Calculated properties

HSE06 predicts that barium digermanide [P3̄m1] has a lowest ω_opt(Γ) (< 0 if imaginary) of 101.0 cm-1.
optB88-vdW gives RhPd₃ [I4/mmm] (at the lattice parameters of RhCu₃) a D(E) averaged from about 0.2 eV below to about 0.2 eV above EF of 1.649 states/eV per atom and a mean magnitude of the group velocity on the Fermi surface of 2.965 10⁵ m/s.
LDA gives In₃GaAs₃Sb [Pm] an average volume per atom of 27.7 Å^3/atom.
HSE06 gives Nb₂CSi [P6₃/mmc] a lowest ω_opt(Γ) (< 0 if imaginary) of 115.8 cm-1.
HSE06 predicts that Cu₂Al₂SeS₃ [C2] has a computed energy gap of 2.86 eV.
r2SCAN gives TiCoIrSn [I4̄m2] a crystal density of 11.74 g/cm³, an average nearest-neighbor distance ⟨dNN⟩ of 2.712 Å, a cell length a of 4.043 Å, a unit cell dimension c of 7.233 Å and an average nearest-neighbor distance at the 12-coordinate Co site of 2.761 Å.
HISS predicts that V2MoTe6 [C2/m] (-0.75% uniaxial strain along [010]) (remark: doubtful) has a D(E) averaged from about 0.2 eV below to about 0.2 eV above EF of 0.191 states/eV per atom.
HSE06 predicts that Na₄AgF₄Br [Cm] has a conduction-band effective mass of 0.52 m₀.
AM05 predicts that Sr2CuZn [R3m] (+3.6% uniaxial strain along [11-20]) (remark: doubtful) has a computed energy gap of 0.00 eV.
HSE06 predicts that Zr₅TaIr₂ [P4̄m2] has a D(E) averaged from about 0.2 eV below to about 0.2 eV above EF of 0.885 states/eV per atom.
HSE06 gives RbIn₄I₅ [I4/m] ((001) biaxial strain, ε = +0.75%) a computed minimum direct band gap of 2.454 eV, an E(ε) − E(0) of 0.497 meV atom⁻¹ and an average in-plane stress (σxx + σyy)/2 (tensile > 0) of 0.230 GPa.
r2SCAN+rVV10 gives Si₂Cl [R3̄m] a cell length a of 3.850 Å, a unit cell dimension c of 32.42 Å, a crystal density of 2.193 g/cm³ and an average nearest-neighbor distance ⟨dNN⟩ of 2.157 Å.
DD-r2SCANH predicts that CsClF [I4/mmm] has a computed minimum direct band gap of 7.016 eV.
r2SCANh gives rubidium bisulfide [Cmcm] (at the lattice parameters of KHS) a computed energy gap of 4.46 eV.
r2SCAN predicts that Hf₃TiO₈ [P4̄3m] has a cell length a of 5.048 Å, a crystal density of 9.182 g/cm³ and an average nearest-neighbor distance ⟨dNN⟩ of 1.994 Å.
r2SCAN predicts that Y₆MoO₁₂ [R3̄] (uniaxially strained by -1.5% along [112̄0]) has an average volume per atom of 13.4 Å^3/atom.
Experimentally, TiRu (Pm-3m) has a volume of 14.47 Å³/atom (diffraction). MS0 predicts that B2 TiRu [Pm-3m] has an average volume per atom of 14.5 Å^3/atom.
PBEsol gives MgZn₅S₅Se [P3m1] (remark: doubtful) a κph ∥ c at room temperature of 8.104 W m-1 K-1.
SCAN gives Ba2ZnWO6 [Fm-3m] (remark: doubtful: it includes the strain energy of another functional's geometry) an E_form of -2.73 eV atom⁻¹.
LDA gives VF₂Cl₂ [P2/c] (at 4.5 GPa) a D(E) averaged from about 0.2 eV below to about 0.2 eV above EF of 0.680 states/eV per atom, a spin polarisation of the electronic states near the Fermi level of 100 % and a largest on-site spin moment of 1.127 Bohr magnetons.
r2SCAN gives SrInClBr₂ [P2₁/m] ((001) biaxial strain, ε = +1.2%) a lowest ω_opt(Γ) (< 0 if imaginary) of 27.73 cm-1, a mean clamped-ion dielectric constant of 3.503 and a n∞ (orientational average) of 1.872.
HSE06 predicts that MgHgZn₂S₄ [R3m] ((0001) biaxial strain, ε = -2.4%) has a computed energy gap of 1.91 eV.
Measurements on SO2 (Aea2) at ambient pressure find a highest zone-centre phonon of 1322 cm⁻¹ (infrared absorption). LDA gives sulfurous anhydride [Aea2] (at 1 GPa) (remark: without LO-TO splitting) a highest-frequency Γ mode without LO–TO splitting of 1223 cm-1.
HSE06 predicts that rubidium cadmium trichloride [P6₃/mmc] ((101̄0) biaxial strain, ε = -1.5%) has a unit cell dimension c of 6.463 Å, a crystal density of 3.412 g/cm³, an average nearest-neighbor distance ⟨dNN⟩ of 2.823 Å, a smallest first-neighbour distance of chlorine of 2.628 Å, a longest Cl–X distance (X = first-shell neighbor) of 2.639 Å and an out-of-plane strain ε⊥ for the (101̄0) orientation of 0.936 %.
HSE06 gives MgCdSe₂ [Pmn2₁] an average volume per atom of 25.6 Å^3/atom.
PET-OMat-S (machine-learned potential) predicts that indium antimony telluride [Immm] (remark: without LO-TO splitting) has a highest-frequency Γ mode without LO–TO splitting of 109 cm-1.
r2SCAN+D3(BJ) predicts that NbTiGeSi₃ [C2] (at the lattice parameters of HfTiGeSi₃) has a D(E) averaged from about 0.2 eV below to about 0.2 eV above EF of 0.261 states/eV per atom.
HSE06 gives Li₂CdSnBr₆ [R3] ((101̄0) biaxial strain, ε = -1.5%) a computed minimum direct band gap of 3.461 eV, an E(ε) − E(0) of 1.455 meV atom⁻¹ and an average in-plane stress (σxx + σyy)/2 (tensile > 0) of -0.566 GPa.
r2SCAN predicts that Al₆WO₁₂ [R3̄] (at 2 GPa) has a cell length a of 8.581 Å, a unit cell dimension c of 8.022 Å, a crystal density of 5.236 g/cm³, an average nearest-neighbor distance ⟨dNN⟩ of 1.861 Å, a smallest first-neighbour distance of oxygen of 1.838 Å and a longest O–X distance (X = first-shell neighbor) of 2.011 Å.
PET-MAD-S 1.6+D3(BJ) (machine-learned potential) gives CdMgZnSSe₂ [Cc] an incompressibility of 58 GPa.
HSEsol predicts that CaZn₃SeTe₃ [R3m] ((0001) biaxial strain, ε = -1.6%) has a computed energy gap of 2.11 eV.
r2SCAN+rVV10 predicts that SnTeH₂ [R3̄m] has a D(E) averaged from about 0.2 eV below to about 0.2 eV above EF of 0.384 states/eV per atom.